Calculated properties

compound & symmetry & system & theory & remark & result & experiment \\
\hline
GaAlN2 & P3m1, #156 & (11-20) face, 6.3 Å thick & HSE06@PBE & - & CBM depth below vacuum 3.32 eV & - \\
C & - & substitutional Si in a sheet, in-plane biaxial strain ε = +3.2%, substitution fraction 1/32 & LAK & doubtful: it includes the strain energy of another functional's geometry & substitutional energy 2.79 eV & - \\
WGe2 & I4/mmm & (001) surface, 12.3 Å film & PBE & - & E_vac − EF 4.31 eV & - \\
tetragonal SrHfO3 & I4/mcm & - & PBE & - & computed bandgap energy 4.18 eV & SrHfO3 (cubic perovskite, Pm-3m): band gap = 6.1 eV \\
C16 Zr2Rh & - & (101) face, 10.5 Å thick & WC & doubtful: it includes the strain energy of another functional's geometry & surface energy γ 2.05 J/m² & - \\
hexagonal antiperovskite Ba3NSb & - & - & HSE06 & - & computed bandgap energy 1.49 eV & - \\
HgZn3S2Se2 & Cm & - & PBE & doubtful & average high-frequency dielectric constant 8.087; long-wavelength refractive index n∞ averaged over polarisation directions 2.844 & - \\
Cd2ZnCl6 & C2/m & sheet, 1 layer & PBE+D3(BJ) & - & formation energy from the elements -1.16 eV per atom & - \\
TlGaSSe & P3m1, #156 & two-dimensional crystal, 3 layers thick & LDA & - & cleavage energy 0.21 J/m² & - \\
wurtzite CdS & - & - & HSE06@PBE & - & computed smallest valence-to-conduction band gap at the same k-point 1.974 eV & band gap = 2.42 eV \\
NiZnGa4 & C2/m, #12 & (100) face, 10.0 Å thick & LDA & doubtful: the k-mesh, or the interpolation on it, may be too coarse & density of states within about 0.2 eV of the Fermi energy 0.405 states/eV per atom & - \\
CoNi2Cu & Pmm2 & (110) surface, 4.0 Å film & PBEsol & - & E_vac − EF 5.10 eV & - \\
AlInP2 & P-4m2, #115 & - & HSE06 & - & computed bandgap energy 2.33 eV & Al0.5In0.5P (alloy, F-43m): smallest direct gap = 2.61 eV (film, 6e+17 carriers per cm³, p-type cladding layer in laser structure, photoreflectance) \\
Mg4ZnS5 & C2/m & neutral S vacancy (next to 6 Mg), 30-atom cell, from the pure elements & PBE & - & E_f 4.01 eV & - \\
GaAlPSb & R3m & (11-20) surface, 4.1 Å film & PBE & - & computed bandgap energy 1.68 eV & - \\
KNaI2 & R-3m, #166 & - & PET-OMat-S (machine-learned potential) & - & bulk modulus 13 GPa & - \\
β-GaN & - & (110) face, 4.8 Å thick & HSE06 & - & computed bandgap energy 2.31 eV & bulk GaN (zincblende, F-43m): band gap = 3.3 eV (0 K) \\
NaLi2Sc3N3Cl3 & Cm, #8 & (010) face, 15.0 Å thick & PBEsol & - & valence band maximum below the vacuum level 4.98 eV & - \\
InGaTe5 & I-4, #82 & - & PBEsol & doubtful & conduction-band effective mass 0.17 m_0 & - \\
InAl2P3 & P3m1, #156 & two-dimensional crystal, 1L & PET-OMat-S (machine-learned potential) & doubtful: it includes the strain energy of another functional's geometry & formation energy from the elements 0.13 eV per atom & - \\
GaAlO3 & Cm, #8 & N on the O site (next to 1 Al and 2 Ga), 1 of 18 replaced & PBE & - & computed maximum gap around the Fermi energy 1.458 eV; computed E_LUMO − E_HOMO 1.458 eV & GaAlO3 (alloy, R-3c): band gap = 6.45 eV (film, XPS energy-loss onset) \\
CuInSe2 & Pmn21 & (100) surface, 8.3 Å film & HSE06 & - & computed smallest valence-to-conduction band gap at the same k-point 1.227 eV & bulk CuInSe2 (chalcopyrite, I-42d): band gap = 1.02 eV (300 K) \\
Li4PH & I41/a, #88 & (001) face, 9.0 Å thick & PBEsol & - & computed smallest valence-to-conduction band gap at the same k-point 1.598 eV & - \\
ZnCd3S2Se2 & Pm, #6 & - & PBE & - & density ρ 4.930 g/cc; avg. NN distance rNN 2.520 Å; lattice constant a 7.278 Å; b 4.187 Å; length of lattice vector c 7.323 Å; conventional unit-cell parameter β 109.4 ° & - \\